Calculated properties

As1 I1 Mg2 in R3m, #160, at 2 GPa
functional: HSE06@PBE
calculated electronic band gap: 1.60 eV

Ce1 Ni4 Si1 in Cmmm, #65
functional: DFT (PBE)
formation enthalpy: -0.58 eV atom⁻¹

O6 Sr2 Ti1 Zr1 in Fm-3m, #225, -2% biaxial strain in the (111) plane
functional: r2SCAN meta-GGA
volume: 12.8 Å³ per atom

As1 P1 Se3 in C2/m, #12
functional: PBE+D3(BJ)
softest optical mode frequency at q = 0 (negative if unstable): 57.06 cm⁻¹

Ga1 Pb1 V6 in Pm-3, #200
functional: DFT (PBEsol)
formation enthalpy: 0.02 eV atom⁻¹

Ge2SnTiO6 in P4/mmm
functional: DFT (PBE)
remark: doubtful
reciprocal of the direction-averaged inverse hole effective mass: 1.531 m_e

Zr6Mn7Ga8Sn8 in I4/mmm
functional: DFT (PBE)
net spin moment: 0.10 μB per atom

Bi1 Br1 In2 in Imm2, #44, +1.5% biaxial strain in the (001) plane
functional: DFT (PBEsol)
volume: 30.5 Å³ per atom

Bi1 Ti3 in P63/mmc, #194
functional: DFT (PBEsol)
remark: doubtful: differences from other cells or methods may come from unequal k-meshes, smearings or other settings
softest optical mode frequency at q = 0 (negative if unstable): 36.00 cm⁻¹

HgZnS2 in P3m1, at 3 GPa
functional: DFT (PBEsol)
softest optical mode frequency at q = 0 (negative if unstable): 29.51 cm⁻¹

O3 Pb1 Ti1 in R3m, #160, -1% uniaxial strain along [0001]
functional: DFT (PBE)
volume: 12.8 Å³ per atom
experiment: unstrained O3 Pb1 Ti1 (P4mm): volume = 12.68 Å³/atom (298 K, diffraction)

Mo2 Nb1 S8 W1 in Pmm2, #25, -2% uniaxial strain along [010]
functional: rev-vdW-DF2
volume: 17.8 Å³ per atom